When C10H22 (P-1) is measured, the volume is 7.93 Å³/atom (150 K, diffraction). According to rVV10, n-decane (C$_{10}$H$_{22}$) has a V/N of 7.3 Å3/atom.
According to MACE-MPA-0 (machine-learned potential), trigonal FeMn$_{2}$Ba$_{3}$O$_{9}$ [P3m1] (remark: doubtful) has a V/N of 13.0 Å3/atom.
According to N12, CaGaAlSe3Te [P1] has a V/N of 28.5 Å3/atom.
According to PBEsol, tetragonal AuNiPd$_{6}$ [P4/mmm] (spins alternating (001) planes) has a V/N of 14.4 Å3/atom.